r²SCAN run on tetragonal Ac2 O4 Te1 Th1 (space group P4/mmm) finished: maximum eigenvalue of the hole effective-mass tensor = 15.15 m_e, splitting between the top two valence bands at the VBM = 0.00 eV, minimum CB to CB+1 separation ΔE_min around the CBM = 0.47 eV, closest approach in energy of the top valence band to the next lower band around the VBM = 0.00 eV, absolute CBM offset between spin channels = 0.00 eV, absolute VBM offset between spin channels = 0.00 eV
r2SCAN+rVV10 run on BaC4O4 (space group I4/mcm) finished: static dielectric constant ε0 = 7.1
r2SCAN+D4 run on monoclinic B1 H4 I1 O4 (space group P2_1) finished: electric field gradient Vzz at the I site = 198.91 10²¹ V/m², field-gradient asymmetry (Vxx − Vyy)/Vzz at the I nucleus = 0.01, highest ¹²⁷I NQR frequency = 992.7 MHz
PBEsol run on tetragonal Ag2 Al1 Ti2 (space group I4/mmm) finished: ρ = 6.96 g/cc, total DOS at the Fermi energy = 0.75 per eV per atom
r2SCAN+rVV10 run on monoclinic S4 Tl2 Zn1 (space group P2_1/m) finished: maximum eigenvalue of the hole effective-mass tensor = 6.16 m_e, splitting between the top two valence bands at the VBM = 0.24 eV, minimum CB to CB+1 separation ΔE_min around the CBM = 0.67 eV, closest approach in energy of the top valence band to the next lower band around the VBM = 0.02 eV, mean effective mass m* of the heavier charge carrier = 1.35 m_e, e–h directional contrast = 11.1
r2SCAN+rVV10 run on cubic F2 O3 Si2 (space group P2_13) finished: volume = 12.3 Å3/atom
an independent-particle absorption spectrum (r2SCAN, shifted to G0W0's gap) run on orthorhombic B6 C1 Li1 (space group Amm2), gap: G0W0, wavelength: 1550, thickness: 500 finished: theoretical blueshift of the optical absorption onset from the electronic band gap = 0.98 eV, n(1550 nm) = 2.58, birefringence at 1550 nm = 0.326
r²SCAN run on trigonal Li1 Mg2 Sn2 Y1 (space group P-3m1) finished: magnetic moment per atom = 0.00 μB/atom
PBE run on cubic Ac1 Ca1 Rh4 (space group F-43m) finished: heat of formation = -0.48 eV atom⁻¹
isotropic Eliashberg theory in PBEsol run on AlB2-type YB2 (space group P6/mmm) finished: superconducting critical temperature Tc from the isotropic Eliashberg equations = 0.4 K
r²SCAN run on tetragonal Ga1 Zr3 (space group I-42m) finished: ρ = 6.69 g/cc, cohesive energy per atom = 5.32 eV atom⁻¹, total DOS at the Fermi energy = 0.941 per eV per atom
PBEsol run on tetragonal zirconium diarsenide (space group P4/nmm) finished: ρel-ph (T = 300 K, lowest-resistivity direction) = 15.66 μΩ·cm, ratio of the largest to the smallest principal resistivity = 4.95, ρph(77 K) from Ziman's resistivity formula = 3.16 μΩ·cm, temperature coefficient of the phonon-limited resistivity at 300 K = 0.36 % per K, Drude transport lifetime τtr at T = 300 K = 8.8 fs, Drude plasma frequency ωp from PBEsol = 5.12 eV
a Pourbaix diagram (r2SCAN, with tabulated energies of ions and oxides) run on orthorhombic Pd2Sn, pH: 7 finished: energy above the Pourbaix hull at pH = 7 and E = 1.23 V = 1.87 eV atom⁻¹, fraction of non-O, non-H atoms dissolved or released as gas at pH 7 and 1.23 V = 0.0 %, PBR based on oxygen-containing solid products (pH 7, 1.23 V) = 1.7
r²SCAN run on KCO3 (space group P21/c) finished: highest Γ-point phonon frequency without LO–TO splitting = 1792 1/cm, wavenumber of the most intense Raman band in the 700–1400 cm⁻¹ region = 838 1/cm, Raman scattering efficiency of the strongest peak in the 700–1400 cm⁻¹ range = 138.7 10⁻⁹ per cm and steradian, combined scattering efficiency of all Raman peaks from 700 to 1400 cm⁻¹ (longitudinal optical phonons omitted) = 354.3 10⁻⁹ per cm and steradian, fraction of the full spectrum's integrated Raman intensity due to the strongest line from 700 to 1400 cm⁻¹ = 23 %
HSE06 run on tetragonal Ca1 Rb1 Sb1 (space group P4/nmm) finished: theoretical minimum vertical gap between the valence and conduction bands = 2.30 eV
r2SCAN+D4 run on Ga2IBr (space group P-1) finished: ρ = 4.38 g/cc